DFT results

Compound; Symmetry; System; experimental value; Functional; Remark; Result
Ti₃SnC₄; P4̄3m, #215; -; -; DFT (PBE); -; calculated bandgap 1.29 eV
HfW₂CN₂; P3m1, #156; at 12 GPa; -; DFT (r2SCAN); doubtful; first-shell Hf bond distance (max.) 2.212 Å
C36 TiCo2; P63/mmc; +1% uniaxial strain along [0001]; unstrained TiCo2 (Fd-3m): volume 12.55 Å³/atom (diffraction); DFT (PBEsol); -; atomic volume 11.8 Å³/atom
A15 V3Pb; Pm-3n; -; -; LDA (VWN); -; density of electronic states g(E) within roughly 0.2 eV on either side of the Fermi level 1.401 states/eV per atom
RuTaCN; P63mc; -; -; DFT (r2SCAN); -; atomic volume 12.6 Å³/atom
InLiH2F2; R3m; at 6 GPa; -; DFT (PBEsol); -; atomic volume 9.9 Å³/atom
SiGe; R3m; -; -; BLYP; doubtful: it includes the strain energy of another functional's geometry; E_form 0.10 eV/atom
InBNSb; R3m; +1.5% uniaxial strain along [11-20]; -; PBE+D4; -; density of electronic states g(E) within roughly 0.2 eV on either side of the Fermi level 0.123 states/eV per atom